Calculated properties

Calculations on L12 Cu3Al (space group Pm-3m) with AM05 (remark: doubtful: it includes the strain energy of another functional's geometry) yield a ΔE (vs. Fm-3m phase) of -12.01 meV/atom. With r2SCAN, we obtain for NbSiAs (space group P4/nmm, no. 129) a unit-cell edge length a of 3.503 Å, a lattice parameter c of 7.921 Å, a mass per unit volume of 6.694 g cm⁻³, a mean NN distance of 2.612 Å, a shortest Nb nearest-neighbour distance of 2.669 Å and a maximum distance from Nb to its first-shell neighbors of 2.846 Å. Measurements on it find a = 3.491, c = 7.899 Å. Calculations on B11 TiAg (space group P4/nmm, no. 129) with TM yield a density of electronic states g(E) within roughly 0.2 eV on either side of the Fermi level of 0.433 states/eV per atom. Calculations on PbSb2O6 (space group C2/m) with MACE-MPA-0 (machine-learned potential) yield a G$_{Hill}$ of 40.59 GPa, a Young's modulus E in the Hill approximation of 105.3 GPa, a polycrystalline Poisson's ratio ν (Hill average) of 0.297, a polycrystalline longitudinal elastic wave velocity v$_{l}$ of 4.696 km s⁻¹, a polycrystalline shear wave velocity of 2.525 km s⁻¹ and a Debye temperature Θ$_{D}$ from the average sound velocity of 334.2 K. With r2SCAN, we obtain for Ga2Te3 (space group I41md) a lowest Γ-point phonon frequency excluding acoustic modes (imaginary reported as negative) of 33.58 cm⁻¹, a mean high-frequency relative permittivity of 7.013 and an orientationally averaged refractive index in the long-wavelength limit of 2.648. With PET-OMAD-S+D3(BJ) (machine-learned potential), we obtain for ZrSn2S2Se4 (space group C2/m) a volume of 22.8 A^3/atom. Calculations on MgLaMn$_{2}$Al (space group I-4m2, no. 119) with HSEsol (remark: doubtful: it relaxed to a cell whose proportions differ from the given one's by over 8%; without LO-TO splitting) yield a highest optical phonon frequency at Γ of 260 cm⁻¹. Calculations on Li2Bi2O2SSe (space group P4mm) with rev-vdW-DF2 yield a m$_{e}$* of 0.27 mₑ. Calculations on Sb$_{2}$O$_{2}$S (space group Pnnm, no. 58) with PBEsol (remark: doubtful: the gap is so narrow that the bands may be inverted) yield an orientationally averaged effective hole mass (harmonic average) of 0.508 mₑ. Calculations on α-germanium(II) telluride (space group R3m, no. 160) (+1% [1-100] uniaxial strain, lateral dimensions fixed) with MACE-MPA-0 (machine-learned potential) yield a strain energy of 0.644 meV/atom and an applied uniaxial stress (σ > 0 for tension) of 0.716 GPa. Calculations on BaMg$_{3}$O$_{4}$ (space group Pm-3m, no. 221) with mTASK (remark: doubtful) yield an orientationally averaged effective hole mass (harmonic average) of 0.620 mₑ. With r2SCAN, we obtain for IrRh (space group P-6m2, no. 187) a volume of 14.1 A^3/atom. With r2SCAN+D3(BJ)-ATM, we obtain for InBi$_{3}$Ta$_{4}$O$_{16}$ (space group P1, no. 1) (remark: doubtful: it includes the strain energy of another functional's geometry) an energy relative to the composition-weighted average of BiTaO$_{4}$ and InTaO$_{4}$ in their P-1 forms of 13.53 meV/atom. With SevenNet-l3i5 (machine-learned potential), we obtain for Sr$_{2}$CaGaN$_{3}$ (space group P4/mmm, no. 123) an E$_{form}$ of -0.62 eV per atom. With PBEsol, we obtain for CaMo2O4 (space group I41/amd) a lowest Γ-point phonon frequency excluding acoustic modes (imaginary reported as negative) of -331.7 cm⁻¹. Calculations on Cd$_{3}$HgS$_{2}$Se$_{2}$ (space group R3m, no. 160) with PBEsol yield an incompressibility of 56 GPa.